DFT results

Compound, Symmetry, Case, Method, Remark, Result, expt.
Pb5Si7, P3m1, -, PET-OMAD-S (machine-learned potential), doubtful: it relaxed to a cell whose proportions differ from the given one's by over 8%; without LO-TO splitting, top zone-centre optical mode 431 1/cm, -
PbB₂HfS₆, No. 148, -, DFT-PBEsol, -, direction-averaged hole mass mh (harmonic mean) 0.573 m_0; G_VRH 22.44 GPa; isotropic Young's modulus in the Voigt–Reuss–Hill (VRH) scheme 59.71 GPa; elastic tensor component C11 119.0 GPa; elastic tensor component C12 52.38 GPa, -
TiZr₂N, No. 194, -, DFT-r2SCAN, -, density of states N(E) averaged over approximately EF ± 0.2 eV 0.775 states/eV per atom, -
In₆Au₂AgNi₃, No. 148, "biaxial ε∥ = +3%, (0001) plane", PET-MAD-S 1.6 (machine-learned potential), -, volume 20.5 Å^3/atom, -
ZnCu₂GeTeSe₃, No. 1, -, DFT-HSE06, -, calculated band gap 1.07 eV, -
TiZn2Si, P4/mmm, +1% biaxial strain in the (001) plane, DFT (LDA), -, volume 13.5 Å^3/atom, -
3R-WS2, R3m, +1.2% uniaxial strain along [11-20], GFN1-xTB (tight binding), doubtful: it relaxed to a cell whose proportions differ from the given one's by over 8%, strain energy 1.451 meV/atom; longitudinal stress in uniaxial tension (+) or compression (−) 2.237 GPa, -
ScAuS₂, No. 166, -, MACE-MPA-0 (machine-learned potential), -, bulk modulus K 72 GPa, -
Ge₃P₄, No. 215, -, PET-OMat-S (machine-learned potential), -, volume 20.8 Å^3/atom, -
sulfur dioxide, No. 41, under 3 GPa, r2SCAN+D3(BJ), without LO-TO splitting, top zone-centre optical mode 1311 1/cm, SO2 (Aea2) at ambient pressure: highest zone-centre phonon = 1322 cm⁻¹ (infrared absorption)
gadolinium oxybromide, No. 129, -, PBEsol+SOC, -, highest spin moment of any atom 6.708 Bohr magnetons; maximum magnitude of the site-projected orbital moment 0.017 Bohr magnetons, -
Cd₂Sc, No. 191, -, DFT-HSE06, -, lowest q = 0 optical phonon frequency ν_opt (minus sign if imaginary) 60.01 1/cm, -
pyrite-type lead dioxide, -, -, DFT-r2SCAN, -, lattice constant a 5.377 angstrom; density ρ 10.22 g/cc; mean distance to the closest neighbouring atom 2.196 angstrom, "PbO2 (tetragonal, P42/mnm): density = 9375 kg/m³ (293 K)"
BeZnTe2, Pmn21, -, vdW-DF2, -, me* 0.13 m_0, -
CsK3AuCl3, Pm-3m, +1.5% biaxial strain in the (111) plane, SCAN+rVV10, -, volume 35.4 Å^3/atom, -
TiSTe, No. 186, -, rev-vdW-DF2, -, density of states N(E) averaged over approximately EF ± 0.2 eV 0.489 states/eV per atom, -